Computed values

According to r2SCAN meta-GGA, Ti3Zn2Al2 (space group I4/mmm) has an average volume per atom of 15.6 A^3/atom.

Experimentally, SnO2 (P42/mnm) has a volume of 11.92 Å³/atom (diffraction). At the HSE06 hybrid DFT level, tetragonal rutile tin(IV) oxide shows an average volume per atom of 12.0 A^3/atom.

As measured, Ta4AlC3 (P63/mmc) has a volume of 12.64 Å³/atom (293 K, diffraction). At the r2SCAN meta-GGA level, Ta4AlC3 (space group P6_3/mmc) shows an average volume per atom of 12.8 A^3/atom.

In the lab, ZrPdSn (F-43m) shows a volume of 21.05 Å³/atom (diffraction). According to HSE06 hybrid DFT, half-Heusler ZrPdSn has an average volume per atom of 21.2 A^3/atom.

According to r2SCAN+rVV10, AgAlSeS (space group Pmm2) has an average volume per atom of 22.5 A^3/atom.

At the r2SCAN meta-GGA level, langasite-type strontium niobium gallium silicate shows an average volume per atom of 13.2 A^3/atom.

At the HSE06 hybrid DFT level, CdZn2O3 (space group Cc) shows an average volume per atom of 13.2 A^3/atom.

At the r2SCAN meta-GGA level, Sc3TaN4 (space group Cmmm) shows an average volume per atom of 11.0 A^3/atom.

At the r2SCAN+rVV10 level, Ca5Ga2Sb6 (space group Pbam) shows an average volume per atom of 28.7 A^3/atom.

At the r2SCAN meta-GGA level, GaTiTaO6 (space group P4_2nm) shows an average volume per atom of 10.7 A^3/atom.

Measurements on TiCo2 (Fd-3m) find a volume of 12.55 Å³/atom (diffraction). According to r2SCAN meta-GGA, C36 TiCo2 has an average volume per atom of 12.4 A^3/atom.

According to r2SCAN meta-GGA, FeCo5Ga2 (space group I4/mmm) has an average volume per atom of 11.6 A^3/atom.

According to r2SCAN meta-GGA, BaPdH3 (space group P6_3/mmc) has an average volume per atom of 14.4 A^3/atom.

Measurements on SrV3O7 (Pmmn) find a volume of 13.41 Å³/atom (200 K, diffraction). At the r2SCAN+U level, SrV3O7 (space group Pmmn) shows an average volume per atom of 13.6 A^3/atom.

At the revTPSS level, Mn2ZnGa (space group P4/mmm) shows an average volume per atom of 12.8 A^3/atom.

According to r2SCAN meta-GGA, NbNi4As2 (space group P4_2/mnm) has an average volume per atom of 12.7 A^3/atom.

At the r2SCAN+U level, FeTi2O2(PO4)2 (space group P21/c) shows an average volume per atom of 11.7 A^3/atom.

According to r2SCAN+rVV10, HgCo2S4 (space group Fd-3m) has an average volume per atom of 16.9 A^3/atom.

According to r2SCAN meta-GGA, Hf2MnSi2 (space group P4/mbm) has an average volume per atom of 16.3 A^3/atom.

Experimentally, LiClO4·3H2O (P63mc) has a volume of 9.38 Å³/atom (diffraction). According to r2SCAN+rVV10, LiClO4·3H2O (space group P6_3mc) has an average volume per atom of 8.7 A^3/atom.

According to r2SCAN meta-GGA, V4Zn (space group I4/mmm) has an average volume per atom of 13.8 A^3/atom.

According to r2SCAN+rVV10, FeIr5 (space group Cmmm) has an average volume per atom of 13.8 A^3/atom.

According to r2SCAN+U, In2V2O7 (space group C2/m) has an average volume per atom of 13.3 A^3/atom.

According to r2SCAN meta-GGA, Heusler Ni2TiIn has an average volume per atom of 13.9 A^3/atom.

According to r2SCAN meta-GGA, ScCuSi (space group Pnma) has an average volume per atom of 15.5 A^3/atom.

Experiment gives FeB (Pnma) a volume of 8.23 Å³/atom (300 K, diffraction). At the r2SCAN meta-GGA level, iron monoboride (FeB) (space group Cmcm) shows an average volume per atom of 8.1 A^3/atom.

According to r2SCAN meta-GGA, Cu2SiSeS2 (space group Imm2) has an average volume per atom of 18.5 A^3/atom.

At the r2SCAN+rVV10 level, MgHg2Se3 (space group Imm2) shows an average volume per atom of 27.9 A^3/atom.

At the r2SCAN meta-GGA level, Ti2Rh6B (space group Fm-3m) shows an average volume per atom of 13.4 A^3/atom.

According to r2SCAN meta-GGA, Li2ZrS3 (space group C2/m) has an average volume per atom of 18.0 A^3/atom.

At the r2SCAN meta-GGA level, Mg2Rh3Bi (space group P-3m1) shows an average volume per atom of 16.0 A^3/atom.

According to r2SCAN meta-GGA, Rb3ZnH5 (space group I4/mcm) has an average volume per atom of 19.8 A^3/atom.